Simulation summary

CdCuMgSe4Zn (I-4, #82) (at p = 2 GPa) was studied in PET-OMAD-S (machine-learned potential), where its lowest Γ-point phonon frequency excluding acoustic modes (imaginary reported as negative) equals 58.11 1/cm.
Within AM05, CuMoNbTi (F-43m, #216) (-1% (001) biaxial strain) is found to have an average volume per atom of 15 Å3/atom.
Within vdW-DF-cx, Zr6WPt (I4/mmm) (-2.4% uniaxial strain along [110]) is found to have a near-Fermi-level density of states (DOS, window half-width ≈ 0.2 eV) of 1.130 states/eV per atom.
GeHfO3 (R3m) was studied in v2-sregTM, where its hole effective mass m_h* harmonically averaged over directions equals 1.444 m_e.
As4Sc7Zr (I-42m, #121) was studied in GGA-PBEsol, where its lowest Γ-point phonon frequency excluding acoustic modes (imaginary reported as negative) equals 112.4 1/cm.
Within r²SCAN, AgInS2 (P3m1, #156) is found to have an average volume per atom of 25 Å3/atom. In experiments on AgInS2 (R-3m), the volume is 19.76 Å³/atom (diffraction).
Al2As3Ga (C222, #21) was studied in GGA-PBEsol (remark: doubtful), where its ε_∞ (isotropic average) equals 10.75, its κ_l,avg (300 K) equals 31.76 W/(m K), its average κ_L at 300 K (isotopically pure) equals 32.03 W/(m K) and its directionally averaged long-wavelength refractive index equals 3.279.
NbRu3Co2 (P-6m2) was studied in r²SCAN, where its density equals 10.55 g/cm^3, its average nearest-neighbour interatomic distance equals 2.575 Å, its unit-cell edge length a equals 2.702 Å, its c equals 12.80 Å and its mean bond length between the Nb site and its 12 nearest neighbours equals 2.763 Å.